Computed values

- Au (space group Im-3m): vdW-DF-cx atomic volume 17.2 Å³ per atom [measured: Au (Fm-3m): volume 16.96 Å³/atom (diffraction)]
- Zn3MgSe4 (space group Pm-3m): GGA-PBE crystallographic density Dx 5.623 g/cm³, nearest-neighbor distance averaged over all atoms 2.705 Å, cell parameter a 5.410 Å, mean bond length between the Se site and its 6 nearest neighbours 2.705 Å